{"formula": "Pd2RhIr", "sg": "#12", "case": "-3% strain along [001], no Poisson relaxation", "xc": "DFT-PBEsol", "average DOS within approximately ±0.2 eV of the Fermi level [states/eV per atom]": 1.408, "mean magnitude of the group velocity on the Fermi surface [10⁵ m/s]": 3.510, "energy difference ΔE with respect to the unstrained lattice [meV atom⁻¹]": 19.56, "σ_uniaxial (tensile > 0) [GPa]": -15.46}
{"formula": "CaRu2P2", "sg": "I4/mmm", "xc": "DFT-PBE", "remark": "doubtful: it includes the strain energy of another functional's geometry", "formation energy per atom [eV per atom]": -0.92}
{"formula": "HfZrSr2O6", "sg": "#38", "case": "under 2 GPa", "xc": "AM05", "remark": "doubtful: the result may have an error that comes from the set-up or the analysis", "electron band mass [m0]": 0.59}
{"formula": "ZnGa2O4", "sg": "Fd-3m", "case": "on the lattice of ZnAl2O4", "xc": "DFT-PBE", "calculated band gap [eV]": 3.20}
{"formula": "NbTaCN", "sg": "#8", "xc": "DFT-PBEsol", "shortest bond length from C to its first coordination sphere [Å]": 2.171, "maximum first-shell bond length around carbon [Å]": 2.236}
{"formula": "WC-type molybdenum phosphide", "case": "-3% biaxial strain parallel to (0001)", "xc": "DFT-PBEsol", "a-axis length [Å]": 3.113, "lattice parameter c [Å]": 3.242, "ρ_calc [g/cm3]": 7.746, "average nearest-neighbour interatomic distance [Å]": 2.420, "shortest bond length from Mo to its first coordination sphere [Å]": 2.420, "maximum first-shell bond length around molybdenum [Å]": 2.420, "measured": "unstrained MoP (P-6m2): density = 7.2 g/cm³ (X-ray); unstrained MoP (WC type, hexagonal, P-6m2): a = 3.23, c = 3.207 Å"}
{"formula": "Sb2As2Se3Te3", "sg": "#6", "case": "ε_[100] = +1.2%, uniaxial", "xc": "PET-OMAD-S+D3(BJ) (machine-learned potential)", "energy difference ΔE with respect to the unstrained lattice [meV atom⁻¹]": 0.375, "σ_uniaxial (tensile > 0) [GPa]": 0.395}
{"formula": "Nb4TaN5", "sg": "C2/m", "xc": "PET-OMat-S (machine-learned potential)", "formation energy per atom [eV per atom]": -0.94}
{"formula": "Y2Se3 (yttrium(III) selenide)", "sg": "#166", "case": "lattice parameters set to La2Se3 values", "xc": "DFT (LDA)", "c11 [GPa]": 51.27, "c12 [GPa]": 5.99, "c13 [GPa]": -4.04, "c33 [GPa]": -0.83, "c44 [GPa]": 3.25}
{"formula": "Si11C", "sg": "#6", "case": "+0.5% biaxial strain parallel to (001)", "xc": "GFN1-xTB (tight binding)", "volume [Å³ per atom]": 20.1}
{"formula": "Mo2S3Te", "sg": "P3m1", "case": "-3% biaxial strain in the (0001) plane", "xc": "HSE06@PBE", "calculated band gap [eV]": 1.13}
{"formula": "NbZrCN", "sg": "#99", "case": "P4mm ordered phase, 17% dissimilar pairs", "xc": "DFT-PBEsol", "average DOS within approximately ±0.4 eV of the Fermi level [states/eV per atom]": 0.380}
{"formula": "AlGa2P3", "sg": "#156", "xc": "GFN1-xTB (tight binding)", "bulk modulus [GPa]": 69}
{"formula": "RuTiBa2O6", "sg": "#123", "case": "-2% biaxial strain parallel to (001)", "xc": "DFT-r2SCAN", "average DOS within approximately ±0.2 eV of the Fermi level [states/eV per atom]": 0.143, "spin polarization near the Fermi level [%]": -36.72, "largest atomic spin magnetic moment [μB]": 1.329}
{"formula": "BiBeLi", "sg": "#129", "xc": "WC", "remark": "doubtful", "c11 [GPa]": 123.3, "c12 [GPa]": 3.44, "c13 [GPa]": 19.37, "c33 [GPa]": 52.03, "c44 [GPa]": -14.68}
{"formula": "ReMo3S8", "sg": "#187", "case": "under 0.5 GPa", "xc": "GFN1-xTB (tight binding)", "remark": "doubtful: it relaxed to a cell whose proportions differ from the given one's by over 8%", "volume [Å³ per atom]": 17.6}
{"formula": "HgCd2S2Se", "sg": "#156", "case": "+0.8% biaxial strain parallel to (0001)", "xc": "PET-OMAD-S (machine-learned potential)", "volume [Å³ per atom]": 26.2}
{"formula": "Li2CsSb", "sg": "#225", "xc": "MACE-MPA-0 (machine-learned potential)", "volume [Å³ per atom]": 27.7}
{"formula": "LaNd", "sg": "#166", "case": "+0.75% biaxial strain parallel to (0001)", "xc": "DFT-PBE", "average DOS within approximately ±0.2 eV of the Fermi level [states/eV per atom]": 2.801, "mean magnitude of the group velocity on the Fermi surface [10⁵ m/s]": 1.952, "spin polarization near the Fermi level [%]": 50.06, "largest atomic spin magnetic moment [μB]": 3.290, "energy difference ΔE with respect to the unstrained lattice [meV atom⁻¹]": 0.489, "half-trace of the in-plane stress tensor (compression negative) [GPa]": 0.371}
{"formula": "K2Se3 (potassium triselenide)", "sg": "#36", "case": "-3% (010) biaxial strain, out-of-plane dimension fixed", "xc": "DFT-PBE", "electron band mass [m0]": 0.55}
{"formula": "NiPtIr2Si4", "sg": "#6", "case": "ε_[001] = +4.5%, uniaxial", "xc": "SevenNet-0 (machine-learned potential)", "energy difference ΔE with respect to the unstrained lattice [meV atom⁻¹]": 7.802, "σ_uniaxial (tensile > 0) [GPa]": 4.439}
{"formula": "B2S2Te", "sg": "#109", "case": "ε_[110] = -1.2%, uniaxial", "xc": "PET-MAD-S 1.6 (machine-learned potential)", "volume [Å³ per atom]": 16.9}
{"formula": "Fe2ReSi", "sg": "#225", "case": "lattice parameters set to MnFe2Si values", "xc": "DFT-PBEsol", "average DOS within approximately ±0.2 eV of the Fermi level [states/eV per atom]": 0.727, "mean magnitude of the group velocity on the Fermi surface [10⁵ m/s]": 2.988, "spin polarization near the Fermi level [%]": 61.88, "largest atomic spin magnetic moment [μB]": 1.120, "direction-averaged ω_p [eV]": 4.718, "orientationally averaged ρλ figure of merit [10⁻¹⁶ Ω m²]": 8.851}
{"formula": "KMgP", "sg": "P4/nmm", "xc": "PET-OMat-S (machine-learned potential)", "volume [Å³ per atom]": 25.4}
{"formula": "rhombohedral KNbO3", "sg": "R3m", "xc": "PET-MAD-S 1.6 (machine-learned potential)", "volume [Å³ per atom]": 13.1, "measured": "KNbO3 (P4mm): volume = 12.98 Å³/atom (diffraction)"}
{"formula": "beta-silicon nitride", "case": "-2.4% (10-10) biaxial strain, out-of-plane dimension fixed", "xc": "non-SCC DFTB (tight binding)", "energy difference ΔE with respect to the unstrained lattice [meV atom⁻¹]": 29.11, "half-trace of the in-plane stress tensor (compression negative) [GPa]": -19.47}
{"formula": "Al3Ga3Pd4La2", "sg": "#191", "case": "+2% biaxial strain parallel to (10-10)", "xc": "DFT-PBEsol", "remark": "doubtful", "energy difference ΔE with respect to the unstrained lattice [meV atom⁻¹]": 8.717}
{"formula": "Ga2In2SeTe3", "sg": "#25", "xc": "DFT-PBEsol", "formation energy per atom [eV per atom]": -0.28}
{"formula": "ZrHfY4Si2O14", "sg": "#8", "xc": "DFT (LDA)", "a-axis length [Å]": 11.18, "lattice constant b [Å]": 9.021, "lattice parameter c [Å]": 6.754, "ρ_calc [g/cm3]": 4.901, "average nearest-neighbour interatomic distance [Å]": 1.841, "lattice angle β of the conventional cell [°]": 115.7}
{"formula": "Co6MoTi", "sg": "#187", "xc": "DFT-r2SCAN", "a-axis length [Å]": 5.035, "lattice parameter c [Å]": 4.056, "ρ_calc [g/cm3]": 9.274, "average nearest-neighbour interatomic distance [Å]": 2.442, "shortest bond length from Mo to its first coordination sphere [Å]": 2.519, "maximum first-shell bond length around molybdenum [Å]": 2.524}
{"formula": "TiHf2SiO8", "sg": "#35", "case": "-2% biaxial strain parallel to (100)", "xc": "DFT-PBE", "maximum first-shell bond length around silicon [Å]": 1.847, "ε_zz (z normal to the (100) plane) [%]": 0.676}
{"formula": "α-bismuth triborate", "sg": "#5", "case": "+2.25% (100) biaxial strain, out-of-plane dimension fixed", "xc": "DFT-PBE", "frequency of the lowest Γ-point optical mode (negative values denote imaginary frequencies) [cm^-1]": 107.1}